Calculations on Mn4GaC2As in P-6m2, No. 187 with MACE-MPA-0 (machine-learned potential) yield an elastic stiffness c44 of 40.84 GPa, a ν_H of 0.209, a polycrystalline longitudinal sound velocity of 4.516 km/s, a transverse sound velocity v_t of the polycrystalline aggregate of 2.739 km/s and a Debye temperature (elastic) of 405.2 K.
With HSE06@PBE, we obtain for Cd2As3I in C2/c, No. 15 (-1% biaxial strain parallel to (010)) a computed band gap of 1.31 eV.
Calculations on Pd2Cu13 in P-1, No. 2 (+1.5% biaxial strain parallel to (001)) with HSE06 yield a N(E) within ~0.4 eV of E_F of 0.243 states/eV per atom.
Calculations on MgV2O5 in Cmcm, No. 63 (under 3 GPa pressure) with HSE06 yield a net magnetic moment μ of 0.25 μB per atom.
Calculations on ScCrW4 in Cm (at 6 GPa) with LDA yield a N(E) within ~0.2 eV of E_F of 0.705 states/eV per atom.
With MACE-MPA-0 (machine-learned potential), we obtain for Sr2PbH8 in C2/m, No. 12 a cell volume per atom of 15.6 Å³ per atom.
With PET-OMAD-S (machine-learned potential), we obtain for Hf2TiPd4Bi4 in Pm, No. 6 a bulk modulus of 78 GPa.
With PBEsol, we obtain for Fe2Pd3Pt2Ni in Amm2, No. 38 a N(E) within ~0.2 eV of E_F of 1.052 states/eV per atom, a spin polarization near the Fermi level of -38.40 % and a maximum local spin moment of 2.921 Bohr magnetons.
Calculations on CrCo4Rh2Pd in P-4m2 with PBEsol+DMFT yield a largest lasting magnetic moment of any d shell in the paramagnetic regime of 0.906 Bohr magnetons, a highest instantaneous on-site magnetic moment of the d electrons of 2.189 Bohr magnetons and a quasiparticle mass enhancement of 1.909.
With vdW-DF2, we obtain for Tl3SeO4F in I4/mcm, No. 140 a computed band gap of 3.09 eV.
With PBEsol, we obtain for magnesium metasilicate post-perovskite in Cmcm, No. 63 a cell volume per atom of 8.2 Å³ per atom. Measurements on MgSiO3 (Pbca) find a volume of 10.42 Å³/atom (diffraction).
Calculations on beta-gallium monosulfide in P63/mmc, No. 194 (sheared by +4.5% between the [11-20] and [1-100] axes) with HSE06+D3 yield an electron effective mass m* of 0.48 m_e.
With PET-OMat-S (machine-learned potential), we obtain for TiCo5 in F-43m a cell volume per atom of 12.0 Å³ per atom.
Calculations on ordered Au2Sn0.5Ge0.5Sb in Cmmm, No. 65 with r2SCAN+SOC yield a N(E) within ~0.4 eV of E_F of 0.411 states/eV per atom.
With RPA@r2SCAN, we obtain for silver aluminium oxide in I-42d, No. 122 a formation enthalpy of -2.13 eV/atom.
With HSE06, we obtain for ordered In0.8Al0.2P0.8As0.2 in R3m, No. 160 a computed direct band gap of 1.301 eV.
Calculations on thallium antimony ditelluride in R-3m, No. 166 with HSE06 yield a computed direct band gap of 0.418 eV.
With PBEsol, we obtain for a sheet of TiS2 (+2% biaxial strain in its plane) a conduction band minimum below the vacuum level of 5.73 eV.
With RPA@r2SCAN, we obtain for potassium trichloride in R-3m, No. 166 (remark: doubtful: it includes the strain energy of another functional's geometry) a formation enthalpy of -1.07 eV/atom.
With PET-OMat-S (machine-learned potential), we obtain for Pb6CdSe7 in I4/mmm, No. 139 a cell volume per atom of 29.2 Å³ per atom.
Calculations on HfMn2Al5 in I4/mmm, No. 139 with PET-OMat-S (machine-learned potential) yield a cell volume per atom of 15.2 Å³ per atom.
Calculations on C6H8Tl2O4 in P-1, No. 2 with HSE06+D3(BJ) yield a computed band gap of 4.09 eV.
Calculations on Ga4Se3S in Cm (+0.75% shear strain between [010] and [100]) with SCAN yield a harmonic average of the effective mass of holes over crystal directions of 0.347 m_e.
With LDA, we obtain for MnPtAl in P63/mmc, No. 194 a net magnetic moment μ of 1.12 μB per atom.
With r2SCAN, we obtain for InSnSb in Cm, No. 8 (remark: doubtful: it includes the strain energy of another functional's geometry) a formation enthalpy of 0.03 eV/atom.
With r2SCAN, we obtain for Ca3MgO12 in C2, No. 5 a formation enthalpy of -1.50 eV/atom.
With PBEsol, we obtain for V3NbFe2 in P4/mmm an elastic stiffness c13 of 192.4 GPa, an elastic stiffness c33 of 232.3 GPa, an elastic stiffness c44 of 51.52 GPa, a maximum local spin moment of 0.942 Bohr magnetons, a ν_H of 0.417 and a polycrystalline longitudinal sound velocity of 5.771 km/s.
Calculations on Co4Pt5Cu in P4/mmm (+3% biaxial strain in the (001) plane) with PBEsol+DMFT yield a largest lasting magnetic moment of any d shell in the paramagnetic regime of 1.505 Bohr magnetons, a highest instantaneous on-site magnetic moment of the d electrons of 1.882 Bohr magnetons and a quasiparticle mass enhancement of 3.383.
With MACE-MPA-0 (machine-learned potential), we obtain for ordered Ge0.5Sn0.5S0.5Te0.5 in P4/mmm, No. 123 (under 6 GPa pressure) a cell volume per atom of 24.2 Å³ per atom.
Calculations on ordered Ga0.5Al0.5Sb in P-4m2, No. 115 (ordered P-4m2 structure with 67% unlike-atom pairs) with PET-OMAD-S+D3(BJ) (machine-learned potential) yield an E − E(P-4m2 order, 22% unlike pairs) of 2.455 meV per atom.
With HSE06, we obtain for ordered Hf0.5Zr0.5IrCoIn in P-4m2, No. 115 a net magnetic moment μ of 0.25 μB per atom.
Calculations on FeTeCl7 in P1, No. 1 (under 4 GPa pressure) with r2SCAN0 yield a net magnetic moment μ of 0.56 μB per atom.